DFT results

Task: estimate the r²SCAN result for ordered Sc0.6In0.4N (#166).
Answer: mean atomic volume 11.9 Å^3/atom

Q: What does MACE-MPA-0 (machine-learned potential) give for Ge3Sn3N8 (P-6)?
A: The mean atomic volume is 14.7 Å^3/atom.

Q: What does LDA give for ordered Cd0.5Zn0.5Se (#156)?
A: The mean atomic volume is 24.6 Å^3/atom.

Task: estimate the PET-OMAD-S (machine-learned potential) result for Cu3Ga (P63/mmc).
Answer: mean atomic volume 12.0 Å^3/atom

Q: What does GGA-PBE give for ordered Cs1.5Rb0.5PdBiAs (#38)?
A: The mean atomic volume is 38.9 Å^3/atom.

Task: estimate the MACE-MPA-0 (machine-learned potential) result for TiVC2 (R-3m).
Answer: mean atomic volume 9.5 Å^3/atom

Q: What does PET-OMat-S+D3(BJ) (machine-learned potential) give for WMoS4 (Cm)?
A: The mean atomic volume is 17.6 Å^3/atom.

In the lab, MgO (Fm-3m) shows a volume of 9.34 Å³/atom (296 K, diffraction).
Task: estimate the GGA-PBE result for B1 magnesium oxide.
Answer: mean atomic volume 9.6 Å^3/atom

Q: What does GGA-PBEsol give for Ga5AlPN2As3 (#6)?
A: The mean atomic volume is 18.0 Å^3/atom.

Task: estimate the vdW-DF-C09 result for Hf2ZrS4TeSe (#8).
Answer: mean atomic volume 23.9 Å^3/atom

In experiments on Au (Fm-3m), the volume is 16.88 Å³/atom (293 K, diffraction).
Q: What does GGA-PBEsol give for Au (Fm-3m)?
A: The mean atomic volume is 17.3 Å^3/atom.

Q: What does GGA-PBE give for GaB5Sb2As4 (#8)?
A: The mean atomic volume is 16.8 Å^3/atom.

Task: estimate the SevenNet-0 (machine-learned potential) result for Mn3TiNb2P6 (#162).
Answer: mean atomic volume 14.8 Å^3/atom

In the lab, AlN (P63mc) shows a volume of 10.43 Å³/atom (diffraction).
Task: estimate the r²SCAN result for AlN (aluminum nitride) (#225).
Answer: mean atomic volume 8.2 Å^3/atom

Q: What does GGA-PBE give for ordered AlP0.5Sb0.5 (#156)?
A: The mean atomic volume is 25.2 Å^3/atom.

Task: estimate the r²SCAN result for chalcopyrite-type zinc silicon phosphide.
Answer: mean atomic volume 18.9 Å^3/atom